Simulation summary

[r²SCAN] rock-salt magnesium selenide, -2% uniaxial strain along [111] (remark: without LO-TO splitting): highest zone-center phonon = 190 cm⁻¹
[PET-OMat-S (machine-learned potential)] Hf2Pb [I4/mmm] (remark: without LO-TO splitting): highest zone-center phonon = 135 cm⁻¹
[CHGNet 0.3.0 (machine-learned potential)] Si3C [P-3m1], +2% uniaxial strain along [11-20] (remark: doubtful: it relaxed to a cell whose proportions differ from the given one's by over 8%; without LO-TO splitting): highest zone-center phonon = 693 cm⁻¹
[PET-MAD-S 1.6 (machine-learned potential)] PdRaBr6 [R-3m] (remark: without LO-TO splitting): highest zone-center phonon = 223 cm⁻¹
[HSE] AgKC2 [P4/mmm], -2.25% biaxial strain in the (110) plane (remark: without LO-TO splitting): highest zone-center phonon = 2113 cm⁻¹; vs measured: unstrained AgKC2 (P4/mmm): highest zone-centre phonon 1963 cm⁻¹ (Raman)
[GGA-PBEsol] NbVZrN3 [P3m1] (remark: without LO-TO splitting): highest zone-center phonon = 572 cm⁻¹
[r²SCAN] tantalum monocarbide [Cmcm] (remark: without LO-TO splitting): highest zone-center phonon = 604 cm⁻¹
[r²SCAN] HfOSe [P4/nmm] (remark: without LO-TO splitting): highest zone-center phonon = 563 cm⁻¹
[rVV10] CdNbCl4 [C2/m] (remark: without LO-TO splitting): highest zone-center phonon = 329 cm⁻¹
[HSE06+D3(BJ)] Nb2S [P4/nmm], +2% uniaxial strain along [110] (remark: without LO-TO splitting): highest zone-center phonon = 344 cm⁻¹
[DFT-LDA] BClBrI [P21/m] (remark: without LO-TO splitting): highest zone-center phonon = 883 cm⁻¹
[r²SCAN] alpha-Zn2V2O7 [C2/c], +3% biaxial strain in the (001) plane, other dimensions held (remark: without LO-TO splitting): highest zone-center phonon = 956 cm⁻¹